Calculated properties

With GGA-PBEsol, we obtain for the point defect Sb_Ge (site 1 of 4) in PbSi4CGe4 [Imm2, orthorhombic] (x_Sb = 12.5%) a density of states within about 0.4 eV of the Fermi energy of 0.181 states/eV per atom.
With GGA-PBEsol, we obtain for BeFeCo2 [Fm-3m, cubic] a ρ_calc of 7.752 g/cc, a mean NN distance of 2.334 Å, a cell parameter a of 5.390 Å, a mean bond length at the Be site for 8-fold coordination of 2.334 Å and a mean bond length at the Fe site for 8-fold coordination of 2.334 Å.
Calculations on the neutral point defect V_Se (site 2 of 2) in Ge4SSe2Te [Pm, monoclinic] (32-atom supercell, referenced to the pure elements) with rVV10 yield a formation energy of 2.23 eV.
Calculations on LaScTe [P4/nmm, tetragonal] with GGA-PBE yield a formation enthalpy of -0.96 eV/atom.
With PW91, we obtain for the (010) In2GaSb3 surface [Imm2, orthorhombic] (6.9-Å-thick slab) a valence band maximum below the vacuum level of 4.40 eV.
With GGA-PBE, we obtain for the neutral point defect C_i in rock-salt NbC (supercell of 32 atoms) a maximum host-atom displacement of 0.525 Å.
With LDA, we obtain for the (001) B20 MnSi surface (9.0-Å-thick slab) (remark: doubtful: it includes the strain energy of another functional's geometry) a surface energy γ of 2.56 J/m².
Calculations on the (11-20) Li2CdZnP2 surface [R3m, rhombohedral] (8.4-Å-thick slab) with WC yield a valence band maximum below the vacuum level of 4.09 eV.
Calculations on ThSc [P4/mmm, tetragonal] with r²SCAN yield a bulk modulus of 54 GPa.
With PET-OMat-S (machine-learned potential), we obtain for In5Al2GaTe8 [C2] a formation enthalpy of -0.34 eV/atom.
Calculations on the (100) polar orthorhombic HfO2 surface [Pca21, orthorhombic] (7.8-Å-thick slab) with GGA-PBEsol yield an EA of 3.28 eV. Experimentally, HfO2 (phase not stated) has an electron affinity of 2.5 eV.
Calculations on the point defect N_O (site 2 of 4) in libethenite HCu2PO5 (substituted fraction x = 1/20) with r²SCAN (remark: doubtful: it includes the strain energy of another functional's geometry) yield an energy of substitution of 4.26 eV.
Calculations on the (100) tetragonal GeO2 surface (11.1-Å-thick slab) with rigid-ion Morse (force field) yield a surface energy γ of 2.10 J/m².
Calculations on a 2D slab of B2CS with LDA yield a hole conductivity effective mass (directional harmonic mean) of 0.412 mₑ.
Calculations on ZrSeTe [P3m1, trigonal] with PBE+D3(BJ) yield a formation enthalpy of -1.12 eV/atom.
With MACE-MPA-0 (machine-learned potential), we obtain for the neutral point defect Te_Se (site 1 of 2) in In4TeSe2S [P3m1, trigonal] (32-atom supercell, referenced to the pure elements) (remark: doubtful: it includes the strain energy of another functional's geometry) a formation energy of 0.58 eV.
With GGA-PBE, we obtain for the (11-20) surface of HfSi [P63/mmc] (13.1 Å film) a density of states within about 0.2 eV of the Fermi energy of 0.392 states/eV per atom.
Calculations on the (10-10) surface of SnPb2Si3Ge6 [P31m] (12.4 Å film) with LDA (remark: doubtful: it includes the strain energy of another functional's geometry) yield a surface energy γ of 0.79 J/m².
With LDA, we obtain for a 2D slab of PtSe2 a computed width of the largest electronic gap close to E_F of 1.367 eV and a computed E_LUMO − E_HOMO of 1.367 eV.
Calculations on the point defect As_Sn (next to 2 Ge and 2 Sn) in ordered Sn0.5Ge0.25Si0.25 [Pmm2, orthorhombic] (6.25% As-doped, +0.5% (001) epitaxial strain ({001} in tetragonal indexing)) with LDA yield a cell parameter a of 4.213 Å, a cell parameter along the b axis of 4.266 Å, a lattice constant c of 5.962 Å, a doped-site bond distance d_avg, averaged over the 4 nearest neighbours of 2.593 Å and a per-atom volume change ΔV/V_0 of -0.646 %.
With r²SCAN, we obtain for the (11-20) surface of InGaNAs [P3m1] (7.5 Å film) an EA of 4.46 eV.
With GGA-PBEsol, we obtain for the (11-20) In2GaP2As surface [P3m1, trigonal] (8.2-Å-thick slab) a surface energy γ of 0.59 J/m².
With GGA-PBEsol, we obtain for the (11-20) ZnSnN2 surface [P3m1, trigonal] (5.1-Å-thick slab) a valence band maximum below the vacuum level of 5.42 eV.
With HSE06@PBE, we obtain for LaSi2TaO8 [I-4m2, tetragonal] a computed energy gap of 4.96 eV.
With PET-OMat-S (machine-learned potential), we obtain for Pd substituting for Cu in θ-Al2Cu [I4/mcm] (1 in 8) an energy of substitution of -1.10 eV.
Calculations on Ge2ZrTiO8 [C222, orthorhombic] with GGA-PBEsol yield a direction-averaged optical dielectric constant of 4.825 and a zero-frequency electronic refractive index (directional average) of 2.196.
Calculations on cubic GaP with CHGNet 0.3.0+D3(BJ) (machine-learned potential) yield a volume of 20.1 Å³ per atom. In experiments on it, the volume is 20.24 Å³/atom (diffraction).
Calculations on the point defect Si_Ge (next to 1 Al, 4 In and 4 Mn) in InMn2AlGe2 [P4mm, tetragonal] (x_Si = 25%) with WC yield a density of states within about 0.4 eV of the Fermi energy of 0.540 states/eV per atom, a spin polarization around the Fermi energy of -21.23 %, a M_tot per cell of 7.489 μ_B and a max. atomic spin moment m_s of 1.887 μ_B.
With r²SCAN, we obtain for CuCrS2 [R3m] a cell parameter a of 3.512 Å, a lattice constant c of 18.34 Å, a ρ_calc of 4.567 g/cc, a mean NN distance of 2.281 Å and a shortest interatomic distance of 2.188 Å. In experiments on it, a = 3.48, c = 18.689 Å (layered rhombohedral, ordered, hexagonal setting, powder X-ray diffraction).
Calculations on a film, in (10-10) orientation, of NiTe (about 10 Å thick, with sulfur in place of the outermost tellurium) with SCAN yield a density of states within about 0.2 eV of the Fermi energy of 0.589 states/eV per atom.
With GGA-PBEsol, we obtain for the point defect Sb_Se in Cu3TaSe4 [P-43m, cubic] (substituted fraction x = 1/16) an energy of substitution of 2.07 eV.
Calculations on the (100) ordered Zr0.5Ti0.5O2 surface [I-4m2, tetragonal] (7.8-Å-thick slab) with GGA-PBEsol yield an EA of 3.85 eV.